When tetragonal Zn₂MnSrBaAs₂O₂ (I4mm) (-0.5% biaxial strain in the (001) plane) is calculated with r2SCAN meta-GGA, the average volume per atom is 18 Å3/atom. We ran Stillinger-Weber (force field) on rhombohedral Zn₆HgTe₇ (R3m) and found that its average volume per atom is 29 Å3/atom. We ran HSE06 hybrid DFT on orthorhombic MoCa₂SrN₄ (Pmn2₁) (at 4 GPa) and found that its average volume per atom is 15 Å3/atom. We ran MACE-MPA-0 (machine-learned potential) on rhombohedral ordered Cd₀.₇₅Hg₀.₂₅S₀.₅Se₀.₅ (R3̄m) and found that its average volume per atom is 23 Å3/atom. We ran r2SCAN meta-GGA on rhombohedral ordered Ta₀.₂Nb₀.₈C (R3̄m) (at 6 GPa) and found that its average volume per atom is 11 Å3/atom. When Ag2HgGeS2Te2 (C2) is calculated with DFT (PBEsol), the average volume per atom is 27 Å3/atom. We ran DFT (PBEsol) on orthorhombic PdCoFe₂ (Cmmm) (+1% biaxial strain in the (001) plane) and found that its average volume per atom is 12 Å3/atom. When InB6As7 (R3) is calculated with SOGGA, the average volume per atom is 15 Å3/atom. When monoclinic PbAu₃Ag (C2/c) is calculated with BEEF-vdW (remark: doubtful: it relaxed to a cell whose proportions differ from the given one's by over 8%), the average volume per atom is 21 Å3/atom. We ran r2SCAN meta-GGA on tetragonal ordered Si₀.₁₂₅Ge₀.₈₇₅ (P4̄m2) (-1.5% uniaxial strain along [001]) and found that its average volume per atom is 22 Å3/atom. When KNaSr2Cl6 (R3) is calculated with HSE06 hybrid DFT, the average volume per atom is 32 Å3/atom. When monoclinic ordered Ga₀.₂₅Al₀.₇₅P₀.₅Sb₀.₅ (Cm) (+3% biaxial strain in the (001) plane) is calculated with DFT (PBEsol), the average volume per atom is 25 Å3/atom. We ran HSE06 hybrid DFT on Sc5AgS8 (F-43m) and found that its average volume per atom is 22 Å3/atom. We ran r2SCAN meta-GGA on rhombohedral Al₆Se₃S₂ (R3̄m) and found that its average volume per atom is 22 Å3/atom. We ran DFT (PBEsol) on orthorhombic Pb₆S₂SeTe₃ (Pmmm) (+0.75% biaxial strain in the (001) plane) and found that its average volume per atom is 30 Å3/atom. When orthorhombic Hf₂TiWAlN₅ (Imm2) is calculated with DFT (PBEsol), the average volume per atom is 10 Å3/atom. When tetragonal Sn₄Cu₂VZr (P4mm) is calculated with DFT (PBEsol), the average volume per atom is 18 Å3/atom. We ran DFT (PBEsol) on cubic Ga₃Lu (Pm3̄m) and found that its average volume per atom is 18 Å3/atom. In experiments on Ga3Lu (Pm-3m), the volume is 18.11 Å³/atom (diffraction). We ran r2SCAN meta-GGA on tetragonal ordered BaMg₀.₇₅Zn₀.₂₅ (P4/mmm) (+1.2% biaxial strain in the (001) plane) and found that its average volume per atom is 40 Å3/atom. When SrInSn4 (Immm) is calculated with r2SCAN meta-GGA, the average volume per atom is 30 Å3/atom. When tetragonal Al₂MnFe (P4/mmm) is calculated with r2SCAN meta-GGA (remark: doubtful: it relaxed to a cell whose proportions differ from the given one's by over 8%), the average volume per atom is 13 Å3/atom. We ran DFT (PBEsol) on orthorhombic NiSrGe₂ (Cmcm) (+2.4% biaxial strain in the (010) plane) and found that its average volume per atom is 20 Å3/atom. When orthorhombic Ba₃SiSe (Imma) is calculated with DFT (PBEsol), the average volume per atom is 42 Å3/atom. When MgIn2Se2Te2 (C2) is calculated with SevenNet-0 (machine-learned potential), the average volume per atom is 33 Å3/atom. When orthorhombic B₃P₂As (Pmm2) (at 16 GPa) is calculated with DFT (PBEsol), the average volume per atom is 11 Å3/atom. We ran DFT (PBEsol) on cubic Cu₄AgDy (F4̄3m) (+2% biaxial strain in the (111) plane) and found that its average volume per atom is 15 Å3/atom. When orthorhombic GeH₃Br (Cmc2₁) is calculated with rVV10, the average volume per atom is 17 Å3/atom. We ran HSE12 on monoclinic ordered In₀.₆₂₅Ga₀.₃₇₅Bi (C2/m) and found that its average volume per atom is 29 Å3/atom. When hexagonal CuNi₆Ge (P6̄m2) (+2% uniaxial strain along [1-100]) is calculated with DFT (PBEsol), the average volume per atom is 11 Å3/atom. When NiWO4 (P2/c) (spins parallel) is calculated with PBEsol+U (remark: doubtful: the cell isn't fully relaxed), the average volume per atom is 10 Å3/atom. When NiWO4 (P2/c) is measured, the volume is 10.65 Å³/atom (diffraction). When hexagonal ZrO (P-62m) is calculated with DFT (PBEsol), the average volume per atom is 13 Å3/atom. Experimentally, ZrO (Fm-3m) has a volume of 12.33 Å³/atom (diffraction). When monoclinic HgN₃ (P2₁/c) (at 1 GPa) is calculated with HSE06+D3, the average volume per atom is 16 Å3/atom.